Crystal, Space group, Case, Method, Conduction band minimum below the vacuum level [eV], lab value
(001)-oriented rock salt MgS surface, -, 10.4 Å thick layer, BLYP, 2.47, -
(010)-oriented Cd2 Mg1 Te4 Zn1 surface, Cm, 9.2 Å thick layer, PBE, 3.74, -
(010)-oriented Ge1 Na2 O4 Zn1 surface, C2/m, 6.1 Å thick layer, HSE06@PBE, 2.63, -
Zn2STe, P3m1, "(11-20) surface, 4.0 Å film", HSE06, 2.56, -
(010)-oriented I1 Li1 O1 Pb1 surface, C2/m, 10.1 Å thick layer, r2SCAN+rVV10, 2.99, -
(11-20)-oriented Be1 Mg1 O2 surface, P3m1, 7.5 Å thick layer, PBEsol, 1.88, -
2H-MoTe2, P63/mmc, "atomically thin sheet, 2-layer", LDA, 4.14, "MoTe2 (P63/mmc): electron affinity = 4.14 eV (film, 5.6 nm, UPS valence edge combined with the Tauc gap)"
(11-20)-oriented Cl1 I2 Na3 surface, P-3m1, 6.6 Å thick layer, BLYP, 1.92, -
(110)-oriented Ba2 Nb1 O6 Y1 surface, Fm-3m, 6.0 Å thick layer, PBE, 2.72, -
Mo1 Se2 Te2 W1, -, atomically thin sheet, vdW-DF-cx, 3.70, -
SnPtSe3S, -, sheet, PBEsol, 4.73, -
(11-20)-oriented Na1 O1 S1 Y1 surface, P3m1, 4.2 Å thick layer, PBE, 2.20, -